{"compound": "BeBS2", "space_group": "No. 121", "method": "a learned potential, on a structure that the potential relaxed and DFT didn't", "volume by a learned potential, on a structure that it relaxed and DFT didn't [Å³ per atom]": 16.60, "formation energy by a learned potential, on a structure that it relaxed and DFT didn't [eV per atom]": -0.668, "energy above rivals by a learned potential, on a structure that it relaxed and DFT didn't [meV per atom]": 257}
{"compound": "Rb2AgNbSe4", "space_group": "No. 70", "method": "PBE", "magnetic moment [μB per atom]": 0.00}
{"compound": "double perovskite Ca2InOsO6", "method": "r2SCAN", "largest atomic moment [μB]": 1.38, "magnetisation [T]": 0.00, "lead of parallel spins over the best other order [meV per magnetic atom]": -15}
{"compound": "1T-HfS2", "space_group": "P-3m1", "method": "r2SCAN+rVV10", "shear modulus [GPa]": 27, "Young's modulus [GPa]": 66}
{"compound": "KSH", "space_group": "P21/m", "method": "r2SCAN", "volume [Å³ per atom]": 23.1}
{"compound": "K3CO4", "space_group": "C2", "method": "the learned potential PET-MAD, at its own relaxed structure and not DFT's", "volume, as a learned potential alone relaxes it [Å³ per atom]": 17.28, "formation energy, as a learned potential alone relaxes it [eV per atom]": -1.677, "energy above rivals, as a learned potential alone relaxes it [meV per atom]": 64}
{"compound": "CaYbZn2In2", "space_group": "P-3m1", "method": "r2SCAN", "bulk modulus [GPa]": 49}
{"compound": "LiFeSe2", "space_group": "R3m", "method": "r2SCAN+rVV10", "formation energy [eV per atom]": -0.65}
{"compound": "GdPt6Ge3", "space_group": "P-6m2", "method": "a learned potential, which relaxed it where DFT didn't", "volume, as a learned potential alone relaxes it [Å³ per atom]": 16.51, "formation energy, as a learned potential alone relaxes it [eV per atom]": -0.585, "energy above rivals, as a learned potential alone relaxes it [meV per atom]": 91}
{"compound": "rhombohedral double perovskite lanthanum nickel manganese oxide", "method": "r2SCAN+rVV10", "calculated least direct gap [eV]": 2.17}
{"compound": "Ba5(Se3)(HF2)2F6", "space_group": "No. 1", "method": "r2SCAN+rVV10", "energy above competing phases [meV/atom]": 43}
{"compound": "Hf3Os2CuBe", "space_group": "I4mm", "method": "r2SCAN", "magnetic moment [μB per atom]": 0.00}
{"compound": "Li2YBiI6", "space_group": "No. 11", "method": "HSE06", "calculated band gap [eV]": 1.66}
{"compound": "TlSr3Fe4O12", "space_group": "Amm2", "method": "r2SCAN+U", "calculated band gap [eV]": 0.00}
{"compound": "V2Co3Si", "space_group": "No. 194", "method": "r2SCAN", "volume [Å³ per atom]": 11.6}
{"compound": "MnFeF5", "space_group": "No. 5", "method": "r2SCAN+U", "density [g/cm³]": 3.94, "energy above competing phases [meV/atom]": 31}
{"compound": "U2MoOsC4", "space_group": "No. 31", "method": "r2SCAN", "density [g/cm³]": 13.46, "energy above competing phases [meV/atom]": 67, "cohesive energy [eV/atom]": 7.11, "states at Fermi level [per eV per atom]": 0.63}
{"compound": "Cs3NiO4", "space_group": "No. 121", "method": "r2SCAN+rVV10", "volume [Å³ per atom]": 23.3}
{"compound": "MnVCl6", "space_group": "No. 43", "method": "PBE", "formation energy [eV per atom]": -1.16}
{"compound": "CuV4S8", "space_group": "No. 216", "method": "r2SCAN", "formation energy [eV per atom]": -1.02}
{"compound": "TbRhBi", "space_group": "P63mc", "system": "compare: structure", "method": "LDA", "remark": "4f levels left out", "volume in LDA [Å³ per atom]": 21.66, "formation energy in LDA [eV per atom]": -0.739}
{"compound": "silver(I) metaphosphate (AgPO3)", "space_group": "No. 80", "method": "PBE", "volume [Å³ per atom]": 28.2, "experiment": "AgPO3 (P21/c): volume 13.24 Å³/atom (293 K, diffraction)"}
{"compound": "Na2CeAs2", "space_group": "No. 164", "method": "HSE06", "calculated band gap [eV]": 1.17}
{"compound": "BaSiO2(OH)2", "space_group": "Fdd2", "method": "PBE", "density [g/cm³]": 3.81, "energy above competing phases [meV/atom]": 18, "cohesive energy [eV/atom]": 5.18}
{"compound": "LaCuO2", "space_group": "No. 205", "method": "r2SCAN", "magnetic moment [μB per atom]": 0.00}
{"compound": "CdBePN3", "space_group": "No. 9", "method": "HSEsol", "formation energy [eV per atom]": -0.67}
{"compound": "CsZnAlSe3", "space_group": "No. 17", "method": "r2SCAN", "formation energy [eV per atom]": -1.11}
{"compound": "copper manganese arsenide (MnCuAs)", "space_group": "No. 189", "method": "r2SCAN", "magnetic moment [μB per atom]": 0.00}
{"compound": "beta-platinic oxide", "space_group": "No. 58", "system": "no spin", "method": "r2SCAN", "density [g/cm³]": 11.73, "cohesive energy [eV/atom]": 4.41, "experiment": "PtO2 (P-3m1): density 10.2 g/cm³"}
{"compound": "CsCuMnF6", "space_group": "No. 15", "method": "r2SCAN+U", "volume [Å³ per atom]": 15.6}
{"compound": "LiZrPS", "space_group": "No. 160", "method": "r2SCAN", "formation energy [eV per atom]": -1.43}
{"compound": "elpasolite Rb2NaYF6", "space_group": "Fm-3m", "method": "r2SCAN0", "formation energy [eV per atom]": -3.65}